## BaK₂O₄Sn (space group #12), ε_biax = +1.2% in the (100) plane
DFT-PBEsol results
first-shell Sn bond distance (max.): 2.244 Å
ε_zz (z normal to the (100) plane): -0.503 %

## CoFe₃ (space group #65), ε_[001] = -0.75%, uniaxial
MEAM (force field) results
V/N: 11.5 Å³/atom

## B20 RuGe (space group P213), at 2 GPa
DFT (LDA) results
V/N: 13.7 Å³/atom

## CoFeNiPt (space group #47)
DFT-PBEsol results
net magnetization: 1.39 μB per atom
lab value: Fe0.25Co0.25Ni0.25Pt0.25 (alloy, Fm-3m): saturation moment per atom = 1.456 μB (50 K, isothermal magnetization curve)

## m-HfO₂, ε_biax = +3% in the (001) plane
DFT-PBEsol results
V/N: 11.8 Å³/atom
lab value: unstrained HfO2 (P21/c): volume = 11.53 Å³/atom (diffraction)

## RbOH (space group P21/m), +1.6% biaxial strain in the (001) plane
B3LYP results
computed energy gap: 4.94 eV

## AlB₃N₄ (space group #44), P = 6 GPa
GFN1-xTB (tight binding) results
remark: doubtful: the gap is so narrow that the bands may be inverted
directionally averaged hole effective mass (harmonic mean): 1.293 m_e

## Y3InGa2N6 (space group P3m1)
PET-OMAD-S (machine-learned potential) results
bulk elastic modulus: 127 GPa

## InPS₄ (space group #82), P = 1 GPa
PBE+D3 results
computed energy gap: 2.30 eV
lab value: InPS4 (I-4) at ambient pressure: band gap = 3.44 eV

## Mg3H4Se5 (space group P-3m1), at 6 GPa
DFT-HSE06 results
computed energy gap: 3.13 eV

## InSe₂Ta (space group #187), shear strain of +1.5% between the [0001] and [1-100] directions
DFT-PBEsol results
nearest-neighbor distance averaged over all atoms: 2.664 Å
smallest first-neighbour distance of tantalum: 2.572 Å
first-shell Ta bond distance (max.): 2.572 Å

## ordered Hf₀.₅Zr₀.₅Mo₂ (space group #216), ε_[001] = -3%, uniaxial
LDA+SOC results
DOS within ~0.2 eV of E_F: 0.572 states/eV per atom

## Cd2PI (space group P3m1)
DFT-PBEsol results
lowest Γ-point phonon frequency excluding acoustic modes (imaginary reported as negative): 30.52 cm^-1

## N₅TaTi₂VZr (space group #44), ε_[001] = -3%, uniaxial
DFT-PBE results
computed energy gap: 0.00 eV

## B₅In₃N₈ (space group #5)
PET-OMat-S (machine-learned potential) results
heat of formation: -0.38 eV/atom

## ZnAl2O4 spinel (space group Fd-3m), -2.4% biaxial strain in the (001) plane
rigid-ion Morse (force field) results
V/N: 9.2 Å³/atom
lab value: unstrained ZnAl2O4 (Fd-3m): volume = 9.46 Å³/atom (diffraction)

## tetragonal PbTiO3 (space group P4mm)
PBEsol0 results
computed E_g^dir: 4.315 eV

## α-H₂Yb, ε_[100] = -2%, uniaxial
MACE-MPA-0 (machine-learned potential) results
V/N: 11.1 Å³/atom
lab value: unstrained H2Yb (Pnma): volume = 11.78 Å³/atom (diffraction)

## AsLuO₆Pb₂ (space group #123), P = 15 GPa
DFT-PBEsol results
computed energy gap: 0.00 eV

## Ba₃O₁₂PbSn₄ (space group #25)
DFT-PBE results
remark: doubtful
directionally averaged hole effective mass (harmonic mean): 2.119 m_e

## LiNaO₆TaV (space group #146), ε_biax = +1.2% in the (11-20) plane
DFT (LDA) results
computed E_g^dir: 2.163 eV

## ordered Sn₀.₂₅Ge₀.₇₅O₂ (space group #12), ε_biax = +0.5% in the (001) plane
DFT-PBE results
a-axis length: 9.146 Å
unit-cell parameter b: 6.033 Å
c-axis length: 4.558 Å
crystal density: 6.135 g/cc
nearest-neighbor distance averaged over all atoms: 1.929 Å
smallest first-neighbour distance of oxygen: 1.901 Å

## Hg₃S₂Se₃TeZn₃ (space group #157)
DFT-PBEsol results
remark: doubtful: it includes the strain energy of another functional's geometry
heat of formation: -0.37 eV/atom

## BaMnSb₂ (space group #139)
HSE03 results
net magnetization: 0.00 μB per atom